Simulation summary

| crystal | space group | functional | volume [Å³/atom] | measured |
|---|---|---|---|---|
| CaIr2Ge2 | I4/mmm | r²SCAN | 17.9 | - |
| tetragonal K<sub>2</sub>AgPS<sub>4</sub> | I-4 | r²SCAN | 25.8 | - |
| hexagonal V<sub>2</sub>Be<sub>3</sub>B | P6<sub>3</sub>/mmc | r²SCAN | 8.9 | - |
| rhombohedral Cs<sub>3</sub>(CO<sub>3</sub>)F | R-3c | r²SCAN | 22.6 | - |
| trigonal BaCd<sub>2</sub>Sb<sub>2</sub> | P-3m1 | r²SCAN | 32.8 | - |
| orthorhombic NaAg<sub>3</sub>O<sub>2</sub> | Ibam | HSE | 16.3 | volume = 16.00 Å³/atom (diffraction) |
| Pd6PbSe2 | I4mm | r²SCAN | 18.2 | - |
| orthorhombic AsSBr | Pna2<sub>1</sub> | HSE06+D3 | 24.8 | - |
| monoclinic LaSbO<sub>2</sub>Cl<sub>2</sub> | Cm | r²SCAN | 19.9 | - |
| monoclinic TaO(PO<sub>4</sub>) | P2<sub>1</sub> | r²SCAN | 12.8 | TaO(PO4) (P21/c): volume = 14.08 Å³/atom (diffraction) |
| monoclinic PdGe<sub>2</sub>Se<sub>2</sub>S<sub>2</sub> | P2/m | r²SCAN+rVV10 | 23.2 | - |
| monoclinic In<sub>2</sub>ZrS<sub>4</sub>Cl<sub>2</sub> | C2/m | r²SCAN+rVV10 | 23.9 | - |
| W3Be2B2 | Imm2 | r²SCAN | 10.1 | - |
| rhombohedral MnFe<sub>6</sub>Rh | R-3m | r²SCAN | 12.6 | - |
| tetragonal RaHfSeS<sub>2</sub> | I4/mcm | r²SCAN+rVV10 | 26.0 | - |
| cubic SrTl<sub>3</sub> | Pm-3m | r²SCAN | 30.2 | - |